First-principles data

Q: What does HSE03 give for As1 In5 P2 Sb2 [No. 160]?
A: The theoretical band gap is 0.00 eV.

Task: estimate the PBEsol result for Cd1 Pb1 S1 Se1 [No. 160].
Answer: theoretical band gap 0.46 eV

Q: What does PBE give for a (100) slab of Al1 O4 V1 [No. 119] (slab thickness = 5.5 Å)?
A: The theoretical band gap is 0.80 eV.

Task: estimate the PBEsol result for Hf2 O12 Si3 Zr1 [No. 1].
Answer: theoretical band gap 4.73 eV

Task: estimate the HSE06@PBE result for Sb2 Se3 [No. 62].
Answer: theoretical band gap 1.22 eV
Experimentally, it has a band gap of 1.15 eV.

Q: What does r²SCAN+rVV10 give for a (110) slab of Nb1 P1 [No. 109] (slab thickness = 5.9 Å)?
A: The theoretical band gap is 0.00 eV.
As measured, bulk Nb1 P1 (I41md) has a band gap of 0 eV (a metal, no gap).

Q: What does PBEsol give for ordered TiSi$_{0.5}$Ge$_{0.5}$ [No. 31]?
A: The theoretical band gap is 0.00 eV.

Q: What does rSCAN give for a (11-20) slab of ordered MgS$_{0.75}$Te$_{0.25}$ [No. 156] (slab thickness = 10.4 Å)?
A: The theoretical band gap is 2.86 eV.

Task: estimate the PBE0@PBE result for zinc-blende CdS [F-43m].
Answer: theoretical band gap 2.81 eV
In experiments on CdS (F-43m), the band gap is 2.42 eV (sphalerite, 298 K).

Task: estimate the r²SCAN+D4 result for a nanosheet of In3 S1 Sb3 Se2 Te6.
Answer: theoretical band gap 0.76 eV

Q: What does LDA give for a sheet of SnSb2Te4 [R-3m] (1 layer)?
A: The theoretical band gap is 0.55 eV.

Task: estimate the r2SCAN result for Ca3 F8 Mg1 [No. 221].
Answer: theoretical band gap 7.07 eV

Task: estimate the HSE06 result for the (110) surface of PbTe [Fm-3m] (18.1 Å film).
Answer: theoretical band gap 1.08 eV
Experiment gives bulk PbTe (cubic, Fm-3m) a band gap of 0.31 eV (298 K).

Task: estimate the HSE06@PBE result for the (110) surface of zinc-blende ZnS [F-43m] (17.1 Å film).
Answer: theoretical band gap 3.53 eV
Experimentally, bulk ZnS (zinc blende, F-43m) has a band gap of 3.7 eV.

Q: What does HSE06 give for Bi1 O4 Sc3 Se2 [No. 38]?
A: The theoretical band gap is 1.80 eV.

Task: estimate the PBE0@PBE result for a (11-20) slab of ordered In$_{0.5}$Al$_{0.5}$Sb [No. 156] (slab thickness = 8.9 Å).
Answer: theoretical band gap 2.19 eV

Task: estimate the HSE06@PBE result for NaBiS2 [Fdd2].
Answer: theoretical band gap 1.23 eV
As measured, NaBiS2 (alloy, Fm-3m) has a band gap of 1.4 eV (nanostructure, optical absorption).

Q: What does optB86b-vdW give for a (100) slab of Nb2 S5 [No. 5] (slab thickness = 19.5 Å)?
A: The theoretical band gap is 0.63 eV.

Q: What does GW (G₀W₀@PBE) give for hexagonal LaCl$_3$ [No. 176] (remark: doubtful)?
A: The theoretical band gap is 8.69 eV.
In the lab, it shows a band gap of 7.0 eV.

Task: estimate the HSE06 result for the (001) surface of BiF3 [Pnma] (7.6 Å film).
Answer: theoretical band gap 5.73 eV

Task: estimate the PW91 result for a (11-20) slab of C1 Ge4 Si3 [No. 156] (slab thickness = 9.5 Å).
Answer: theoretical band gap 0.26 eV

Q: What does HSE06@PBE give for a nanosheet of Hf1 S1 Se1 [No. 8] (number of layers: 2)?
A: The theoretical band gap is 1.40 eV.

Task: estimate the PBE result for Mo1 Ni4 V1 [No. 12].
Answer: theoretical band gap 0.00 eV

Q: What does HSE06@PBE give for a (10-10) slab of 2H-SiC [No. 186] (H-passivated thin film, t = 5.3 Å)?
A: The theoretical band gap is 4.44 eV.
Experiment gives bulk SiC (2H, P63mc) a band gap of 3.2 eV.